- wurtzite ZnS (P63mc): WC V/N 19.7 Å³ per atom; vs expt.: volume 19.81 Å³/atom (diffraction)
- In3GaP4 (P-4m2), -1.6% biaxial strain in the (001) plane: GGA-PBE V/N 24.6 Å³ per atom
- rhombohedral NbVLi2O6 (R3, #146): revPBE V/N 10.7 Å³ per atom
- cubic lithium iodide: GGA-PBEsol V/N 25.7 Å³ per atom; vs expt.: volume 27.00 Å³/atom (diffraction)
- tetragonal AlTiBi2O6 (I4/m, #87): GGA-PBEsol V/N 11.6 Å³ per atom
- tetragonal Ti5C2N3 (I4/mmm, #139), +1% biaxial strain parallel to (110): GFN1-xTB (tight binding) V/N 9.6 Å³ per atom
- Ni2GaAs (Pmc21), -1% biaxial strain in the (001) plane: GGA-PBEsol V/N 13.1 Å³ per atom
- trigonal ordered Sn0.25Si0.75O2 (P3, #143): PET-OMAD-S (machine-learned potential) V/N 17.6 Å³ per atom
- orthorhombic ordered Sc0.8In0.2N (Immm, #71): PET-OMat-S (machine-learned potential) V/N 11.8 Å³ per atom
- ZrTi3O8 (P2/m): MACE-MPA-0 (machine-learned potential) V/N 11.3 Å³ per atom
- orthorhombic Fe5SiC2 (Fmm2, #42): GGA-PBE V/N 9.3 Å³ per atom
- cubic barium aluminum niobate (Fm-3m, #225): GGA-PBEsol V/N 12.6 Å³ per atom
- HfTi3N4 (Cmmm), +1% biaxial strain in the (001) plane: PET-OMAD-S (machine-learned potential) V/N 10.0 Å³ per atom
- S (Pm-3m), +1% uniaxial strain along [111]: AM05 (remark: doubtful: the k-mesh, or the interpolation on it, may be too coarse) V/N 16.3 Å³ per atom; vs expt.: unstrained S (Fddd): volume 25.76 Å³/atom (298 K, diffraction)
- cubic Sn2OsLiO6 (Fm-3m, #225): GGA-PBEsol V/N 11.7 Å³ per atom
- GaAlN2 (R3m): PW91 V/N 11.4 Å³ per atom
- orthorhombic cobalt diantimonide (Pnnm, #58), -1% [010] uniaxial strain: GGA-PBEsol V/N 19.5 Å³ per atom
- orthorhombic Ge7C (Amm2, #38): GGA-PBEsol V/N 19.9 Å³ per atom
- tetragonal ordered AlP0.5As0.5 (P-4m2, #115): DFT-LDA V/N 21.2 Å³ per atom
- Al4Se3S (P3m1): PBE+D3(BJ) (remark: doubtful) V/N 23.8 Å³ per atom
- monoclinic ordered Si0.375Ge0.625 (Cm, #8), +1.5% biaxial strain parallel to (001): GFN1-xTB (tight binding) V/N 23.8 Å³ per atom
- CdZnPt2F12 (P-1), -4.5% biaxial strain in the (001) plane: GGA-PBE V/N 13.6 Å³ per atom
- monoclinic ordered Ga1.5Al0.5O3 (Cm, #8), -1.6% biaxial strain parallel to (100): GFN1-xTB (tight binding) V/N 11.0 Å³ per atom
- HfS2 (P63/mmc): vdW-DF2 V/N 24.3 Å³ per atom
- tetragonal vanadia (I4/mmm, #139): GGA-PBE V/N 15.6 Å³ per atom; vs expt.: V2O5 (Pmmn): volume 12.91 Å³/atom (diffraction)
- tetragonal Al3NiIrRu (P4mm, #99): MACE-MPA-0 (machine-learned potential) V/N 13.1 Å³ per atom
- Na4CaCS (P-6m2): GGA-PBEsol V/N 21.5 Å³ per atom
- rhombohedral gallium monosulfide (R3m, #160): PET-MAD-S 1.6+D3(BJ) (machine-learned potential) V/N 21.3 Å³ per atom; vs expt.: GaS (P63/mmc): volume 21.57 Å³/atom (diffraction)
- orthorhombic Ti4Hf3N7 (Immm, #71): PET-MAD-S 1.6 (machine-learned potential) V/N 10.5 Å³ per atom
- tetragonal Sn2KI5 (I4/mcm, #140): GGA-PBE V/N 40.7 Å³ per atom
- α-copper indium selenide: SevenNet-l3i5 (machine-learned potential) V/N 25.4 Å³ per atom; vs expt.: volume 24.24 Å³/atom (diffraction)
- Co6Pd14Sb7 (R-3): GGA-PBE V/N 16.0 Å³ per atom